{"formula": "alpha-SnS", "xc": "revPBE", "remark": "of the electrons alone, at long wavelengths", "index of refraction (n)": 3.28, "refractive index anisotropy (Δn)": 0.164, "expt.": "SnS (Pnma): refractive index 3.6 (single crystal, doped, infrared reflectivity)"}